Simulation summary

Crystal	Space group	Functional	Volume per atom [A^3/atom]	experimental value
ScRuPtAl	#47	r2SCAN	15.2	-
CsPrP₄O₁₂	#4	r2SCAN	16.2	volume = 15.87 Å³/atom (diffraction)
CoRh₄Pt₅	#47	r2SCAN	14.3	-
HfNbNiSi₂	#12	r2SCAN	14.8	-
Eu₂Re₆S₁₁	#167	r2SCAN	19.7	volume = 19.55 Å³/atom (diffraction)
CaCu6As4	I4/mmm	r2SCAN	16.2	-
KYGa₂I₆	#146	r2SCAN+rVV10	41.4	-
ordered Zn₂In₀.₅Ga₀.₅	#216	r2SCAN	17.0	-
Ba₃YGa₂O₈	#12	r2SCAN	16.4	-
Dion–Jacobson RbPrNb₂O₇	#74	r2SCAN	15.2	-
C₁₈H₁₀F₁₂I₂N₂	#2	r2SCAN+rVV10	11.6	volume = 12.74 Å³/atom (273 K, diffraction)
RbInBiH	#160	r2SCAN+rVV10	31.5	-
Ba(ClO₄)₂ (barium perchlorate)	#70	r2SCAN	13.9	volume = 13.84 Å³/atom (298 K, diffraction)
Ba₈GaGe₂	#12	r2SCAN	43.0	-
Sc4Pd5Ag	P4/mmm	r2SCAN	17.4	-
KBH4	R-3m	r2SCAN	11.9	KBH4 (P42/nmc): volume = 12.01 Å³/atom (diffraction)
C₁₉H₁₃N₃	#2	r2SCAN+rVV10	10.1	-
Fr₃Ce(PO₄)₂	#164	r2SCAN+U	19.3	-
TaVRh	#99	r2SCAN	14.9	-
ZrNi₂Rh	#123	r2SCAN	13.7	-
Ni₂In₉	#10	r2SCAN	22.8	-
La₂Pd₄Cu₃	#64	r2SCAN	18.0	-
La₃Ir₂Zn₉	#71	r2SCAN	18.8	-
C₇H₅Br₂NO₂	#2	r2SCAN+rVV10	11.8	volume = 12.35 Å³/atom (293 K, diffraction)
CaI₂·6H₂O	#150	r2SCAN+rVV10	11.8	-
La₂AuSn	#11	r2SCAN	30.4	-
HoPSe₂S₂	#2	r2SCAN+rVV10	24.6	-
CaNiCuAs₂	#119	r2SCAN	16.9	-
Rb₃Ag₂HgBr₉	#164	r2SCAN+rVV10	31.2	-
AgAsO₃	#15	r2SCAN	14.3	AgAsO3 (Pca21): volume = 13.57 Å³/atom (diffraction)
KHF₂ (potassium hydrogen difluoride)	#166	r2SCAN	17.0	KHF2 (I4/mcm): volume = 13.68 Å³/atom (diffraction)
C15H18O5	P21	r2SCAN+rVV10	8.6	-